## NiRbGeO₄ in P2₁/m
r²SCAN results
net magnetic moment μ: 0.14 μ_B/atom

## SrZnF4 in I41/a
PBE results
atomic volume: 15.1 Å³/atom
experimental value: volume = 14.42 Å³/atom (diffraction)

## lithium lutetium yttrium oxide (Li₂LuYO₄) in P1̄
HSE06 results
calculated direct gap E_g^dir: 6.04 eV
ρ_calc: 6.63 g/cm3

## U₂Ba₄Sb₃S₃ in P6̄m2
r²SCAN results
largest atomic magnetic moment: 2.49 Bohr magnetons
magnitude of the spin polarization at the Fermi level: 100 %

## rubidium potassium cobalt fluoride (Rb₂KCoF₆) in P4/m
r2SCAN+U results
E_f: -2.75 eV per atom

## RbMnSe2 in I-4m2
r²SCAN results
E_f: -0.98 eV per atom

## lithium beryllium oxide (Li₁₀Be₂O₇) in P1̄
PBE results
ρ_calc: 2.07 g/cm3
crystal binding energy relative to isolated atoms: 4.39 eV per atom

## cesium chromium chloride (CsCrCl₃) in C2/c
PBEsol+DMFT at 600 K results
average long-lived magnetic moment of the Cr atoms from DMFT: 3.9 Bohr magnetons